DFT results

| formula | symmetry | case | observed | functional | result |
|---|---|---|---|---|---|
| CaYFeO4 | Cmc21 | wavelength: 193 | - | HSE06 with independent particles | absorption coefficient at 193 nm on HSE06's bands 51.21 per μm; electronic permittivity by independent particles on HSE06's bands 3.99; Abbe number on HSE06's bands 25.9 |
| KNiF5 | P212121 | wavelength: 193 | - | HSE06 with independent particles | absorption coefficient at 193 nm on HSE06's bands 71.58 per μm; electronic permittivity by independent particles on HSE06's bands 2.90; Abbe number on HSE06's bands 14.5 |
| pseudobrookite magnesium dititanate | - | wavelength: 193 | - | HSE06 with independent particles | absorption coefficient at 193 nm on HSE06's bands 81.59 per μm; electronic permittivity by independent particles on HSE06's bands 4.14; Abbe number on HSE06's bands 26.6 |
| monoclinic ScAgO2 | P2/c, #13 | wavelength: 193 | - | HSE06 with independent particles | absorption coefficient at 193 nm on HSE06's bands 60.82 per μm; electronic permittivity by independent particles on HSE06's bands 4.57; Abbe number on HSE06's bands 19.7 |
| Fe2TeO6 | P42/mnm | wavelength: 193 | - | HSE06 with independent particles | absorption coefficient at 193 nm on HSE06's bands 63.40 per μm; electronic permittivity by independent particles on HSE06's bands 4.41; Abbe number on HSE06's bands 18.5 |
| monoclinic CdHg2S3 | C2, #5 | wavelength: 193 | - | HSE06 with independent particles | absorption coefficient at 193 nm on HSE06's bands 112.25 per μm; electronic permittivity by independent particles on HSE06's bands 5.69 |
| ThOS | P4/nmm | wavelength: 193 | - | HSE06 with independent particles | absorption coefficient at 193 nm on HSE06's bands 109.01 per μm; electronic permittivity by independent particles on HSE06's bands 6.05 |
| cubic tellurium(IV) oxide (TeO2) | Fm-3m, #225 | wavelength: 193 | TeO2 (alpha, tetragonal paratellurite, P41212): electronic permittivity 5.38 (single crystal, along c, 300 K, FT-IR reflectance) | HSE06 with independent particles | absorption coefficient at 193 nm on HSE06's bands 143.84 per μm; electronic permittivity by independent particles on HSE06's bands 7.46 |
| double perovskite strontium aluminum niobate | - | wavelength: 193 | - | HSE06 with independent particles | absorption coefficient at 193 nm on HSE06's bands 90.20 per μm; electronic permittivity by independent particles on HSE06's bands 3.99; Abbe number on HSE06's bands 33.6 |
| rhombohedral chromium(III) hydride (CrH3) | R-3c, #167 | wavelength: 193 | - | HSE06 with independent particles | absorption coefficient at 193 nm on HSE06's bands 89.75 per μm; electronic permittivity by independent particles on HSE06's bands 5.30; Abbe number on HSE06's bands 11.0 |
| tetragonal CuIrHf2Ge2 | I-42d, #122 | wavelength: 193 | - | HSE06 with independent particles | absorption coefficient at 193 nm on HSE06's bands 155.29 per μm; electronic permittivity by independent particles on HSE06's bands 16.49 |
| monoclinic Ti3SrO7 | P21/m, #11 | wavelength: 193 | - | HSE06 with independent particles | absorption coefficient at 193 nm on HSE06's bands 83.61 per μm; electronic permittivity by independent particles on HSE06's bands 4.28; Abbe number on HSE06's bands 27.4 |
| trigonal NbTiCrO6 | P312, #149 | wavelength: 193 | - | HSE06 with independent particles | absorption coefficient at 193 nm on HSE06's bands 94.70 per μm; electronic permittivity by independent particles on HSE06's bands 5.61; Abbe number on HSE06's bands 15.2 |
| monoclinic LuLi3At6 | C2/m, #12 | wavelength: 193 | - | HSE06 with independent particles | absorption coefficient at 193 nm on HSE06's bands 100.29 per μm; electronic permittivity by independent particles on HSE06's bands 4.78; Abbe number on HSE06's bands 15.3 |
| tetragonal scandium orthoniobate (ScNbO4) | I41, #80 | wavelength: 193 | - | HSE06 with independent particles | absorption coefficient at 193 nm on HSE06's bands 85.38 per μm; electronic permittivity by independent particles on HSE06's bands 4.46; Abbe number on HSE06's bands 27.8 |
| orthorhombic Pt2LaNaO6 | Pmn21, #31 | wavelength: 193 | - | HSE06 with independent particles | absorption coefficient at 193 nm on HSE06's bands 94.82 per μm; electronic permittivity by independent particles on HSE06's bands 7.08 |
| MgMo2S4 | P-1 | wavelength: 193 | - | HSE06 with independent particles | absorption coefficient at 193 nm on HSE06's bands 128.81 per μm; electronic permittivity by independent particles on HSE06's bands 10.97 |